BaPbSn$_{2}$O$_{6}$ (Amm2, No. 38)
functional: DFT (r2SCAN)
remark: doubtful
directional harmonic mean hole mass ⟨1/m$_{h}$*⟩⁻¹: 1.292 m0

Mg$_{8}$SeTe$_{7}$ (Pmm2, No. 25)
functional: DFT (PBEsol)
directional harmonic mean hole mass ⟨1/m$_{h}$*⟩⁻¹: 0.419 m0
Voigt–Reuss–Hill shear modulus: 11.97 GPa
Young's modulus E in the Hill approximation: 32.44 GPa
VRH Poisson's ratio: 0.355
longitudinal sound velocity v$_{l}$ (polycrystalline): 3.773 km s⁻¹

K2SiBr6 (I4/m)
functional: DFT (r2SCAN)
remark: doubtful
directional harmonic mean hole mass ⟨1/m$_{h}$*⟩⁻¹: 1.302 m0

half-Heusler TiPtGe (F$\bar{4}$3m, No. 216), +2.4% biaxial strain in (110), no Poisson relaxation
functional: MS2
directional harmonic mean hole mass ⟨1/m$_{h}$*⟩⁻¹: 0.636 m0
strain energy per atom: 22.67 meV per atom
mean in-plane stress σ$_{∥}$ (positive = tensile): 8.222 GPa

BaAgNaSe2 (Cmme), on the lattice of BaAgCuSe2
functional: DFT (LDA)
directional harmonic mean hole mass ⟨1/m$_{h}$*⟩⁻¹: 0.504 m0

C8H12 (C2/c)
functional: TASK
remark: doubtful
directional harmonic mean hole mass ⟨1/m$_{h}$*⟩⁻¹: 4.912 m0

Al$_{7}$PAs$_{2}$Sb$_{4}$ (R3m, No. 160), at 2 gigapascals
functional: DFT (r2SCAN)
directional harmonic mean hole mass ⟨1/m$_{h}$*⟩⁻¹: 0.296 m0

beta-quartz SiO$_{2}$, under uniaxial strain of +1.6% in the [0001] direction, other dimensions fixed
functional: GLLB-SC
remark: doubtful
directional harmonic mean hole mass ⟨1/m$_{h}$*⟩⁻¹: 3.941 m0

NaLiHfTeO6 (R3)
functional: WC
remark: doubtful
directional harmonic mean hole mass ⟨1/m$_{h}$*⟩⁻¹: 4.260 m0

La$_{2}$YScO$_{6}$ (P$\bar{6}$m2, No. 187)
functional: DFT (PBEsol)
directional harmonic mean hole mass ⟨1/m$_{h}$*⟩⁻¹: 1.534 m0

cubic CsPbBr$_{3}$ (Pm$\bar{3}$m, No. 221)
functional: DFT (PBEsol)
directional harmonic mean hole mass ⟨1/m$_{h}$*⟩⁻¹: 0.135 m0
Voigt–Reuss–Hill shear modulus: 8.76 GPa
Young's modulus E in the Hill approximation: 23.15 GPa
C11: 51.82 GPa
C12: 6.52 GPa
experimental value: CsPbBr3 (Pnma): hole mass 0.24 m_e (single crystal, angle-resolved photoelectron spectroscopy), Young's modulus 15.8 GPa

Be$_{3}$HgTe$_{4}$ (P$\bar{4}$3m, No. 215)
functional: DFT (r2SCAN)
directional harmonic mean hole mass ⟨1/m$_{h}$*⟩⁻¹: 0.276 m0
Voigt–Reuss–Hill shear modulus: 29.14 GPa
Young's modulus E in the Hill approximation: 74.11 GPa
C11: 82.91 GPa
C12: 39.62 GPa